DFT (r2SCAN) predicts that Mg<sub>2</sub>GeSiN<sub>4</sub> (I-42m) has a volume of 11 Å3/atom.
MACE-MPA-0 (machine-learned potential) predicts that Sr3MnN3 (Cmcm) has a volume of 18 Å3/atom.
OFR2 gives Nb<sub>6</sub>MnMg (Pm-3) a volume of 17 Å3/atom.
DFT (r2SCAN) gives Fe (elemental iron) (Fm-3m) (+0.5% uniaxial strain along [111]) (remark: doubtful) a volume of 12 Å3/atom. Experiment gives unstrained Fe (Fm-3m) a volume of 11.58 Å³/atom (diffraction).
CHGNet 0.3.0 (machine-learned potential) predicts that RbPrSe<sub>2</sub> (R-3m) (at 1 GPa) has a volume of 33 Å3/atom. In experiments on RbPrSe2 (R-3m) at ambient pressure, the volume is 32.34 Å³/atom (153 K, diffraction).
DFT (PBEsol) gives Co5Ga3 (Cmmm) a volume of 11 Å3/atom.
hybrid DFT (HSE06) predicts that Y<sub>2</sub>Ga<sub>4</sub>ScAlN<sub>8</sub> (Amm2) has a volume of 13 Å3/atom.
hybrid DFT (HSE06) gives Hf<sub>2</sub>S (dihafnium sulfide) (P6<sub>3</sub>/mmc) a volume of 19 Å3/atom.
OFR2 predicts that BaRu<sub>2</sub>SiP (I4mm) has a volume of 20 Å3/atom.
r2SCAN+D3(BJ) gives Hf3Ti2S5Se5 (Cm) (-3% biaxial strain in the (010) plane) a volume of 22 Å3/atom.
DFT (PBEsol) predicts that LaZnAl<sub>2</sub>Sn (I4mm) has a volume of 21 Å3/atom.
revTPSS predicts that wurtzite AlSb (P63mc) has a volume of 29 Å3/atom. When AlSb (F-43m) is measured, the volume is 28.86 Å³/atom (diffraction).
vdW-DF gives ZrPd<sub>2</sub>O<sub>6</sub> (P-31m) a volume of 12 Å3/atom.
PET-MAD-S 1.6+D3(BJ) (machine-learned potential) predicts that MgHgBeS<sub>3</sub> (P3m1) has a volume of 20 Å3/atom.
DFT (PBEsol) predicts that Hf3Co2Ni2Si5 (Pmm2) (at 4 GPa) has a volume of 15 Å3/atom.
DFT (r2SCAN) gives Ti<sub>2</sub>Nb<sub>4</sub>Mo<sub>8</sub>AlAg (C2/m) (+0.8% uniaxial strain along [100]) a volume of 16 Å3/atom.
WC gives SnC (tin monocarbide) (P6<sub>3</sub>mc) a volume of 16 Å3/atom.
MACE-MPA-0 (machine-learned potential) predicts that AlBiS (Cmc2<sub>1</sub>) (-1% biaxial strain in the (001) plane) has a volume of 28 Å3/atom.
hybrid DFT (HSE06) gives CoCu<sub>3</sub> (Pm-3m) a volume of 12 Å3/atom.
HSE06+D3 predicts that C<sub>3</sub>H<sub>5</sub>N<sub>9</sub> (P-1) has a volume of 10 Å3/atom. Experimentally, it has a volume of 9.92 Å³/atom (150 K, diffraction).
DFT (r2SCAN) predicts that CaLaGaSn (Amm2) has a volume of 29 Å3/atom.
DFT (r2SCAN) gives CdIn<sub>2</sub>SiO<sub>6</sub> (R-3) a volume of 11 Å3/atom.
mBEEF predicts that Rb<sub>2</sub>PuO<sub>2</sub>Cl<sub>4</sub> (C2/m) has a volume of 28 Å3/atom. As measured, Rb2PuO2Cl4 (C2/m) has a volume of 26.12 Å³/atom (100 K, diffraction).
DFT (PBEsol) gives Co<sub>3</sub>PtNi<sub>4</sub> (Cm) a volume of 11 Å3/atom.
PET-OMat-S (machine-learned potential) predicts that ZrTiVN4 (Cmc21) has a volume of 10 Å3/atom.
DFT (r2SCAN) gives YbCo<sub>2</sub>Ga<sub>2</sub> (I4/mmm) (-2% biaxial strain in the (001) plane) a volume of 16 Å3/atom.
DFT (PBEsol) predicts that Zr2Rh4CoNi (Cmmm) has a volume of 14 Å3/atom.
PET-OMat-S (machine-learned potential) gives Ta12NiRh3 (Fm-3) a volume of 17 Å3/atom.
r2SCAN+D3(BJ)-ATM predicts that C<sub>12</sub>H<sub>16</sub>CdN<sub>2</sub>Te<sub>8</sub> (C2/m) has a volume of 17 Å3/atom.
HISS predicts that Sr<sub>2</sub>WTiO<sub>6</sub> (C2/m) has a volume of 12 Å3/atom.
vdW-DF2 predicts that AuCl<sub>3</sub> (auric chloride) (P2<sub>1</sub>/c) (at 4 GPa) has a volume of 24 Å3/atom. Experiment gives AuCl3 (P21/c) at ambient pressure a volume of 26.81 Å³/atom (diffraction).
DFT (LDA) gives MoMnIrGe (F-43m) (-1% uniaxial strain along [001]) a volume of 13 Å3/atom.